Calculated properties

SnGeCSi9 in Cm, Co substituting for Si (site 6 of 9), 3.7% Co
functional: GGA-PBEsol
unit cell dimension a: 16.50 Å
lattice parameter b: 3.811 Å
lattice parameter c: 7.515 Å
avg. dopant–NN distance (4 neighbors): 2.157 Å
lattice volume change on a per-atom basis: -1.170 %

Bi3Se4, 2D form
functional: DFT-LDA
unit cell dimension a: 4.235 Å
thickness t measured between outermost atomic centres: 9.905 Å

Pt3TeSe5 in P3m1, #156, phosphorus on the selenium site (site 3 of 5), doped with 20% phosphorus
functional: r2SCAN+D3(BJ)
unit cell dimension a: 3.745 Å
avg. dopant–NN distance (3 neighbors): 2.418 Å
lattice volume change on a per-atom basis: -3.298 %

Co3NiSi8 in Pmmm, #47
functional: DFT-LDA
unit cell dimension a: 3.734 Å
lattice parameter b: 5.306 Å
lattice parameter c: 7.496 Å

selenium (Se) in P3121, #152
functional: GGA-PBEsol
unit cell dimension a: 4.037 Å
lattice parameter c: 5.128 Å
measured: a = 4.366, c = 4.959 Å (grey hexagonal)

VMoNi4 in C2/m
functional: GGA-PBE
unit cell dimension a: 4.452 Å
lattice parameter b: 7.658 Å
lattice parameter c: 4.450 Å
ρ: 8.861 g/cc
average nearest-neighbor distance ⟨d_NN⟩: 2.538 Å
lattice angle β of the conventional cell: 109.5 deg

Ga2S2Te in I41md, #109, arsenic on the tellurium site, doped with 12.5% arsenic
functional: r²SCAN
unit cell dimension a: 7.110 Å
lattice parameter c: 10.26 Å
avg. dopant–NN distance (2 neighbors): 2.434 Å
lattice volume change on a per-atom basis: -0.546 %

α-copper indium diselenide, cadmium on the indium site, doped with 12.5% cadmium
functional: GGA-PBEsol
unit cell dimension a: 5.745 Å
lattice parameter c: 11.65 Å
avg. dopant–NN distance (4 neighbors): 2.619 Å
lattice volume change on a per-atom basis: -0.284 %

InGaPSb in P3m1, N substituting for P (next to 1 Ga and 3 In), 1 in 8
functional: GGA-PBEsol
unit cell dimension a: 4.173 Å
lattice parameter c: 13.87 Å
avg. dopant–NN distance (4 neighbors): 2.209 Å
lattice volume change on a per-atom basis: -3.009 %

α-lithium metaborate
functional: GGA-PBEsol
unit cell dimension a: 5.847 Å
lattice parameter b: 4.368 Å
lattice parameter c: 6.405 Å
measured: a = 5.853, b = 4.346 Å (monoclinic, infinite BO2 chains, single crystal, P2_1/c setting, single-crystal XRD, on the paper's own axes)

ordered In0.25Ga0.25Al0.5N in P-42m, #111, mercury on the aluminum site, 1 out of 8
functional: r²SCAN
unit cell dimension a: 4.627 Å
lattice parameter c: 4.559 Å
avg. dopant–NN distance (4 neighbors): 2.258 Å
lattice volume change on a per-atom basis: 3.079 %

LiBSe2 in P3m1
functional: DFT-LDA
unit cell dimension a: 3.505 Å
lattice parameter c: 6.462 Å
ρ: 4.243 g/cc
average nearest-neighbor distance ⟨d_NN⟩: 2.079 Å
shortest interatomic contact: 1.892 Å

ordered GaP0.25As0.75 in Cm, #8, silicon on the gallium site (site 2 of 4), doped with 25% silicon
functional: GGA-PBE
unit cell dimension a: 13.18 Å
lattice parameter b: 4.150 Å
lattice parameter c: 6.859 Å
avg. dopant–NN distance (4 neighbors): 2.428 Å
lattice volume change on a per-atom basis: 0.273 %

ordered Ga0.5Al0.5P in P3m1, #156, selenium on the phosphorus site (next to 3 Al and 1 Ga), doped with 5.56% selenium
functional: GGA-PBEsol
unit cell dimension a: 3.865 Å
lattice parameter c: 6.341 Å
avg. dopant–NN distance (4 neighbors): 2.522 Å
lattice volume change on a per-atom basis: 1.026 %

ordered Ge0.1Si0.9 in Cm, #8, boron on the silicon site (site 3 of 9), 1 out of 27
functional: r²SCAN
unit cell dimension a: 6.638 Å
lattice parameter b: 3.834 Å
lattice parameter c: 15.71 Å
avg. dopant–NN distance (4 neighbors): 2.104 Å
lattice volume change on a per-atom basis: -2.753 %

carbon (C) in Fd-3m, #227, phosphorus on a lattice site, 1 out of 32
functional: r²SCAN
unit cell dimension a: 3.613 Å
avg. dopant–NN distance (4 neighbors): 1.716 Å
lattice volume change on a per-atom basis: 4.806 %

TlSbSn2O6 in Amm2, #38
functional: GGA-PBEsol
unit cell dimension a: 8.125 Å
lattice parameter b: 5.761 Å
lattice parameter c: 5.890 Å
ρ: 7.946 g/cc
average nearest-neighbor distance ⟨d_NN⟩: 2.102 Å
shortest interatomic contact: 2.013 Å

ordered Ba0.5Sr0.5Si2 in P2/m, #10, germanium on the silicon site (site 1 of 2), 1 out of 16
functional: GGA-PBEsol
unit cell dimension a: 5.156 Å
lattice parameter b: 4.028 Å
lattice parameter c: 6.924 Å
avg. dopant–NN distance (3 neighbors): 2.475 Å
lattice volume change on a per-atom basis: 0.620 %

TaMo2CrN4 in P-6m2, #187
functional: GGA-PBEsol
unit cell dimension a: 2.821 Å
lattice parameter c: 11.10 Å

BaSn in Cmcm
functional: GGA-PBE
unit cell dimension a: 5.354 Å
lattice parameter b: 12.75 Å
lattice parameter c: 4.725 Å
ρ: 5.273 g/cc
average nearest-neighbor distance ⟨d_NN⟩: 3.332 Å
shortest interatomic contact: 3.005 Å
measured: a = 5.31, b = 12.485, c = 4.65 Å (on the paper's own axes)

FeAl in Pm-3m
functional: GGA-PBE
unit cell dimension a: 2.883 Å
ρ: 5.741 g/cc
average nearest-neighbor distance ⟨d_NN⟩: 2.497 Å
shortest interatomic contact: 2.497 Å
measured: a = 2.9 Å (B2, κ2 phase in aluminium bronze), density 5.56 g/cm³

CsCl-type cobalt monosilicide in Pm-3m, #221
functional: GGA-PBEsol
unit cell dimension a: 2.753 Å

Hf4TaS6Te4 in P-3m1, #164
functional: r2SCAN+D3(BJ)
unit cell dimension a: 3.700 Å
lattice parameter c: 31.46 Å

ordered Mg0.25Cd0.25Zn0.5O in P3m1, #156, copper on the zinc site (site 1 of 2), 1 out of 8
functional: GGA-PBEsol
unit cell dimension a: 3.320 Å
lattice parameter c: 10.77 Å
avg. dopant–NN distance (4 neighbors): 1.992 Å
lattice volume change on a per-atom basis: -0.217 %

YSc5N6 in P2/m, C substituting for N (site 4 of 4), 1 in 12
functional: r²SCAN
unit cell dimension a: 5.627 Å
lattice parameter b: 3.249 Å
lattice parameter c: 7.963 Å
avg. dopant–NN distance (6 neighbors): 2.303 Å
lattice volume change on a per-atom basis: 1.000 %

Ba2ZrPbO6 in Fm-3m, Ca substituting for Ba, 1 in 8
functional: GGA-PBEsol
unit cell dimension a: 8.428 Å
avg. dopant–NN distance (12 neighbors): 2.942 Å
lattice volume change on a per-atom basis: -0.717 %

ZnSiN2 in R3m, under +0.8% of biaxial strain in the (0001) plane (on the ordered crystal's own axes)
functional: PBE+D3(BJ)
unit cell dimension a: 3.084 Å
lattice parameter c: 15.50 Å

ordered Mg0.5Zn0.5Se in R3m, #160, silver on the zinc site, 1 out of 7
functional: GGA-PBE
unit cell dimension a: 4.155 Å
lattice parameter c: 20.47 Å
avg. dopant–NN distance (4 neighbors): 2.649 Å
lattice volume change on a per-atom basis: 1.039 %

copper gallium telluride (CuGaTe2) in R-3m, #166
functional: GGA-PBE
unit cell dimension a: 4.036 Å
lattice parameter c: 19.69 Å

Hf8C5 in R-3m, #166, zirconium on the hafnium site (3-fold site), 1 out of 16
functional: r²SCAN
unit cell dimension a: 6.561 Å
lattice parameter c: 15.99 Å
avg. dopant–NN distance (3 neighbors): 2.293 Å
lattice volume change on a per-atom basis: 0.321 %

ZrSnS2Se2 in P3m1, #156, antimony on the tin site, 1 out of 4
functional: r2SCAN+D3(BJ)
unit cell dimension a: 3.739 Å
lattice parameter c: 12.11 Å
avg. dopant–NN distance (6 neighbors): 2.691 Å
lattice volume change on a per-atom basis: 0.492 %

ordered CdSe0.5S0.5 in P-4m2, #115, iodine on the selenium site (site 2 of 2), 1 out of 6
functional: GGA-PBEsol
unit cell dimension a: 4.261 Å
lattice parameter c: 18.19 Å
avg. dopant–NN distance (4 neighbors): 2.990 Å
lattice volume change on a per-atom basis: 3.761 %